Computed values

C2H3AgClN (P21/m), at 3 GPa | GW (G₀W₀@r2SCAN) | calculated energy gap: 5.21 eV
orthorhombic Fe$_{3}$PtMn$_{2}$ (Cmmm, No. 65) | GGA-PBEsol (remark: doubtful) | formation energy: -0.06 eV/atom
rhombohedral Mg$_{3}$TiRh$_{4}$ (R$\bar{3}$m, No. 166) | GGA-PBEsol | electronic density of states near the Fermi level (within about 0.2 eV): 0.411 states/eV per atom | VRH shear modulus G: 71.76 GPa | polycrystalline Young's modulus (Hill): 185.6 GPa | second-order elastic constant C$_{11}$: 247.6 GPa | second-order elastic constant C$_{12}$: 105.8 GPa | second-order elastic constant C$_{13}$: 93.82 GPa
β-WP$_{2}$, shear strain of +2.25% between the [010] and [100] directions | HSE | calculated energy gap: 0.00 eV; vs experiment: unstrained WP2 (Cmc21): band gap 0 eV (a metal, no gap)
tetragonal MgHgSn$_{2}$P$_{4}$ (I$\bar{4}$, No. 82) | MACE-MPA-0 (machine-learned potential) | VRH shear modulus G: 19.82 GPa | polycrystalline Young's modulus (Hill): 54.08 GPa | second-order elastic constant C$_{11}$: 84.54 GPa | second-order elastic constant C$_{12}$: 57.26 GPa | second-order elastic constant C$_{13}$: 57.18 GPa | second-order elastic constant C$_{33}$: 83.98 GPa
hexagonal Ti$_{4}$GaGeN$_{2}$ (P$\bar{6}$m2, No. 187) | GGA-PBEsol | formation energy: -1.35 eV/atom
orthorhombic Au$_{3}$Al (Imm2, No. 44) | PET-OMat-S (machine-learned potential) (remark: doubtful: it relaxed to a cell whose proportions differ from the given one's by over 8%; without LO-TO splitting) | highest optical phonon frequency at Γ: 266 1/cm
scheelite LaNbO$_{4}$ | r2SCAN+D3(BJ) (remark: doubtful: it includes the strain energy of another functional's geometry) | formation energy: -3.44 eV/atom
NaSc2BiO6 (R3), at 8 GPa | revPBE0+SOC | lowest zone-center optical phonon frequency (negative if imaginary): 158.8 1/cm
monoclinic Cs$_{2}$BiSbN$_{2}$ (Cm, No. 8) | revTPSS | electronic density of states near the Fermi level (within about 0.4 eV): 0.626 states/eV per atom
tetragonal YCuRh$_{2}$C (P4/mmm, No. 123) | HSE | calculated energy gap: 0.00 eV
monoclinic Ba$_{2}$CN$_{2}$Br$_{2}$ (C2/m, No. 12) | LDA | electron effective mass: 0.42 mₑ
orthorhombic MgBe$_{3}$S$_{2}$Te$_{2}$ (Amm2, No. 38) | GGA-PBEsol | formation energy: -0.68 eV/atom
orthorhombic GaCl (Cmcm, No. 63), ε = +1.6% along [001], all other strain components zero | rVV10 | avg. NN distance r$_{NN}$: 2.467 Å | shortest center-to-vertex distance in the Cl coordination polyhedron: 2.467 Å | maximum distance from Cl to its first-shell neighbors: 2.467 Å
tetragonal Sc$_{2}$GaN$_{3}$ (I4/mmm, No. 139), (001) biaxial strain, ε = -1% | HSE | strain perpendicular to the (001) plane: 0.789 %
stannite-type Ag$_{2}$ZnSnS$_{4}$, (110) biaxial strain, ε = +1% | HSE (remark: without LO-TO splitting) | highest optical phonon frequency at Γ: 342 1/cm